Simulation summary

formula, symmetry, case, theory, remark, result, lab value
B2 RhAl, "Pm-3m, no. 221", "(110) slab, 10.6 Å slab", GGA-PBEsol, -, electron work function 4.96 eV, -
CdBe4Se5, "I-4m2, no. 119", "(100) slab, 5.6 Å slab", MACE-MPA-0+D3(BJ) (machine-learned potential), -, surface energy 0.64 J/m^2, -
SnSi2Ge3, "Imm2, no. 44", "(010) slab, 18.2 Å thick hydrogen-passivated film", LDA, doubtful: it includes the strain energy of another functional's geometry, surface formation energy with respect to the bulk and H2 molecules 0.093 J/m^2, -
CuO, "P42/mmc, no. 131", "(101) slab, 12.8 Å slab", GGA-PBE, -, average nearest-neighbor distance ⟨dNN⟩ 1.907 Å; separation of the film's two opposite outermost atomic planes 11.28 Å; min. internuclear distance 1.841 Å, -
anti-NiAs-type NbN, -, "(10-10) slab, 12.8 Å slab", LDA, -, N(E) within ~0.2 eV of EF 0.475 states/eV per atom, -
CdSnIBr3, "Cm, no. 8", -, rev-vdW-DF2, -, theoretical density 4.974 g/cm^3; average nearest-neighbor distance ⟨dNN⟩ 2.869 Å; length of lattice vector a 13.11 Å; b-axis length 4.187 Å; lattice parameter c 7.402 Å; β (conventional cell) 100.8 degrees, -
HfTaAlC, "P-3m1, no. 164", "O(C) defect (next to 6 Ta), 1 in every 8 substituted", SevenNet-0 (machine-learned potential), -, ΔE_sub -0.72 eV, -
GeC, "Imm2, no. 44", "neutral V(Ge) defect (site 2 of 3), 30-atom supercell, Ge-rich conditions", r²SCAN, -, defect formation enthalpy ΔHf 0.67 eV, -
NbMoPd2Si2, "Pmn21, no. 31", -, PET-OMat-S (machine-learned potential), -, ΔHf -0.55 eV per atom, -
Ga3Al2Sb5, "I-4m2, no. 119", -, MACE-MPA-0+D3(BJ) (machine-learned potential), -, mean atomic volume 28.8 Å³ per atom, -
rhombohedral Sb2Se3, "R-3m, no. 166", "2D sheet, 2 layers thick", rev-vdW-DF2, -, CBM depth below vacuum 5.11 eV, Sb2Se3 (Pnma): electron affinity = 4.15 eV
Ti2HgSn, "Pmmm, no. 47", -, GGA-PBE, -, N(E) within ~0.2 eV of EF 0.788 states/eV per atom; avg. Fermi velocity vF 2.897 10⁵ m/s, -
zinc-blende BP, F-43m, -, LDA, -, theoretical band gap 1.19 eV, band gap = 2.0 eV (298 K)
PbSb2O6-type CaSb2O6, P-31m, -, HSE06@PBE, -, theoretical maximum bandgap in the neighbourhood of the Fermi energy 4.786 eV; theoretical energy of the lowest unoccupied state relative to the highest occupied state 4.786 eV, "band gap = 5.0 eV (powder, optical)"
PtSTe, "P3m1, no. 156", -, PBE+D3(BJ), -, N(E) within ~0.4 eV of EF 0.271 states/eV per atom, -
CaGa2Si2, "I4/mmm, no. 139", -, PBEsol+D3, -, N(E) within ~0.4 eV of EF 0.339 states/eV per atom, -
HfC, "P63mc, no. 186", "neutral V(Hf) defect (site 1 of 2), 32 atoms per supercell", B3LYP, "doubtful: the moment doesn't fit the electron count, so bands are partly filled on this k-mesh", theoretical maximum bandgap in the neighbourhood of the Fermi energy 0.335 eV; theoretical energy of the lowest unoccupied state relative to the highest occupied state 0.000 eV; total spin moment per cell 1.5 Bohr magnetons; largest atomic spin magnetic moment 0.244 Bohr magnetons, -
RuRh, "R-3m, no. 166", -, PW91, -, N(E) within ~0.2 eV of EF 0.990 states/eV per atom; avg. Fermi velocity vF 6.253 10⁵ m/s, -
Au3CuIn2, "P4mm, no. 99", "Hg(Au) defect (next to 1 Au, 4 Cu and 5 In), 1 in every 12 substituted", r²SCAN, -, N(E) within ~0.4 eV of EF 0.286 states/eV per atom, -
SnSb2Te4, "R-3m, no. 166", "2D sheet, 2 layers thick", rSCAN, -, IP 4.75 eV, -
fcc Cu, -, "neutral H(i) defect, 27-atom supercell, elemental reference states", PET-MAD-S 1.6 (machine-learned potential), -, defect formation enthalpy ΔHf 0.34 eV, -
ScAlO3, "R-3, no. 148", -, HSE03, -, theoretical band gap 6.03 eV, -
Pd4Ni2Si3, "Amm2, no. 38", "(010) slab, 10.6 Å slab", GGA-PBE, doubtful: it includes the strain energy of another functional's geometry, surface energy 1.84 J/m^2, -
alpha-quartz GeO2, P3121, "(0001) surface, 9.4 Å film", HSE, -, theoretical Eg^dir 4.788 eV, "bulk GeO2 (hexagonal, quartz type, P3121): band gap = 6.6 eV"